Calculated properties

compound; symmetry; case; theory; remark; V/N [Å³/atom]; experiment
Hf2SnS2Se4; No. 156; at a pressure of 1 GPa; r2SCAN+D3(BJ); -; 23.7; -
Sr2ZnWO6; No. 225; -; r2SCAN+rVV10; -; 12.5; volume = 12.59 Å³/atom (diffraction)
ZrRh6Ga; No. 123; -; DFT-PBEsol; -; 14.3; -
CrMo2Si2C5; No. 156; -; DFT-PBEsol; -; 11.2; -
Ir2CoPdSi2; P3m1; -; DFT (r2SCAN); -; 13.2; -
CsNbS2; No. 187; -; r2SCANh+SOC; -; 22.4; -
PtV2Ge4; No. 166; -; DFT (r2SCAN); -; 17.1; -
Ta2CrAg; P4/mmm; -; DFT-PBEsol; -; 15.9; -
La2Au6Tl; No. 164; -; HISS; -; 23.0; -
S; No. 154; -; PET-OMat-S+D3(BJ) (machine-learned potential); doubtful: it relaxed to a cell whose proportions differ from the given one's by over 8%; 23.3; S (Fddd): volume = 25.76 Å³/atom (298 K, diffraction)
NbMoSiC3; P3m1; -; PET-OMat-S (machine-learned potential); -; 12.7; -
Cs2GeF6; Fm-3m; -; DFT (LDA); -; 18.0; volume = 20.18 Å³/atom (diffraction)
PtCuGaMg; F-43m; -; MACE-MPA-0 (machine-learned potential); -; 14.8; -
K4Au2PBi; Amm2; +2% uniaxial strain along [100]; hybrid DFT (HSE06); -; 33.1; -
TaCo; P4/nmm; -; DFT (r2SCAN); -; 14.1; -
ScHf3C2Te2; No. 156; -; PET-MAD-S 1.6 (machine-learned potential); -; 17.6; -
La3In4Ge2; No. 12; -; DFT-PBEsol; -; 26.6; -
KBaHgSb; No. 129; -; DFT-PBEsol; -; 34.9; -
Ba3Al2O6; No. 139; -; DFT (r2SCAN); -; 14.8; -
C50H48N6S2; P-1; -; r2SCAN+D3(BJ); doubtful: the cell isn't fully relaxed; 9.7; -
Ba2CoPtN; No. 123; -; HISS; -; 23.4; -
Cd4Sn2S3Se3; No. 8; -; DFT (r2SCAN); -; 23.0; -
Si3Ge7; No. 119; +2.4% axial strain in the [100] direction; GFN1-xTB (tight binding); -; 23.8; -
Sc4ZrFe5; P4/mmm; at 6 GPa; DFT (r2SCAN); doubtful: the run may have ended in a false, metastable or unconverged electronic or spin state; 15.3; -